First-principles data

[PET-OMat-S (machine-learned potential)] TiVCr2N4 (space group Pmmm), at 6 GPa: volume = 8.8 Å³ per atom
[HSE12] RuNiSmGe2 (space group I-4m2, #119) (remark: doubtful: the run may have ended in a false, metastable or unconverged electronic or spin state): density of states within about 0.2 eV of the Fermi level = 0.252 states/eV per atom, spin polarisation near the Fermi level = 18.23 %, largest spin moment on one atom = 5.864 μB
[r2SCAN meta-GGA] NiIr2PtGe4 (space group Pm, #6): density = 12.55 g/cm³, mean distance to the nearest neighbour = 2.447 Å, lattice constant a = 5.439 Å, lattice constant b = 3.640 Å, lattice constant c = 6.206 Å, β of the conventional cell = 90.28 °
[MACE-MPA-0 (machine-learned potential)] TaCs4Sb3N8 (space group P-4, #81): volume = 21.5 Å³ per atom
[DFT (PBEsol)] ordered Mg0.25Hg0.75Te (space group R3m, #160): energy of formation = -0.29 eV per atom
[HSE06 hybrid DFT] Ti3Si5C8 (space group P3m1), +2% biaxial strain in the (11-20) plane: volume = 11.6 Å³ per atom
[evGW@r²SCAN] Ge2Sn3ZnO6 (space group P4mm, #99), at p = 0.5 GPa: calculated smallest direct gap = 1.895 eV
[r²SCAN+D3(BJ)] C8H10N2 (space group P21/c): lattice constant a = 6.496 Å, lattice constant c = 8.756 Å, density = 1.297 g/cm³, mean distance to the nearest neighbour = 1.105 Å, β of the conventional cell = 116.5 °
[r2SCAN meta-GGA] Rh5Mo (space group Cmmm, #65): volume = 14.0 Å³ per atom
[r2SCAN meta-GGA] LaOs2Cd2C (space group P4/mmm): density = 11.62 g/cm³, mean distance to the nearest neighbour = 2.454 Å, lattice constant a = 4.170 Å, lattice constant c = 6.217 Å, mean distance from the Cd site to its 5 nearest neighbours = 2.723 Å
[optB86b-vdW] Fe3Se4 (space group Fd-3m) (remark: not the ground state; doubtful: the result may owe much to the strain of another method's geometry): density of states within about 0.4 eV of the Fermi level = 1.400 states/eV per atom, spin polarisation near the Fermi level = -49.65 %, largest spin moment on one atom = 2.494 μB [experiment: Fe3Se4 (monoclinic, pseudo NiAs type, C2/m): ordered moment 2.89 μB (powder, for Fe, 4.2 K, Fe(1) site, 2(c), neutron diffraction)]
[r2SCAN meta-GGA] Mn6GaSn (space group P4/mmm) (remark: not the ground state): density of states within about 0.2 eV of the Fermi level = 1.049 states/eV per atom, spin polarisation near the Fermi level = -56.30 %, largest spin moment on one atom = 3.708 μB
[r²SCAN+rVV10] Fe5Ni6Si (space group C2/m): net moment = 1.49 μB per atom
[BEEF-vdW] Ag2IrCl6 (space group R-3): density of states within about 0.2 eV of the Fermi level = 1.099 states/eV per atom
[BEEF-vdW] MnCu2Zn (space group P4/mmm), -1.5% biaxial strain in the (001) plane: density of states within about 0.4 eV of the Fermi level = 0.652 states/eV per atom, largest spin moment on one atom = 3.104 μB
[DFT (PBEsol)] Rh5Al3 (space group Cmmm): density of states within about 0.2 eV of the Fermi level = 0.627 states/eV per atom
[TASK] HfSe2 (space group P42/nmc): calculated smallest direct gap = 1.322 eV [experiment: HfSe2 (1T, P-3m1): smallest direct gap 2.02 eV (reflectivity)]
[optB88-vdW] ordered Ta1.5Nb0.5O5 (space group Cm, #8), at p = 4 GPa (remark: doubtful): hole mass (harmonic mean over directions) = 2.132 m_e
[PET-OMAD-S (machine-learned potential)] NbHfCSb (space group P-3m1, #164): elastic constant C44 = 109.0 GPa, Poisson's ratio (Hill average) = 0.283, longitudinal speed of sound in a polycrystal = 5.093 km/s, transverse speed of sound in a polycrystal = 2.799 km/s, elastic Debye temperature = 366.8 K
[AM05] CuYSi (space group P4/nmm, #129), at p = 3 GPa: volume = 17.3 Å³ per atom [experiment: CuYSi (P63/mmc) at ambient pressure: volume 18.49 Å³/atom (diffraction)]
[DFT (PBEsol)] MgLaNO (space group Pca21): calculated band gap = 1.49 eV
[DD-r²SCANH] C12O12Ru4S4 (space group I-43m, #217), at p = 3 GPa: calculated band gap = 4.45 eV
[PET-OMat-S (machine-learned potential)] Ti2MoN3 (space group Immm), at 12 GPa: volume = 9.4 Å³ per atom
[TASK] YTaN2O (space group P4mm), at 10 GPa: hole mass (harmonic mean over directions) = 0.557 m_e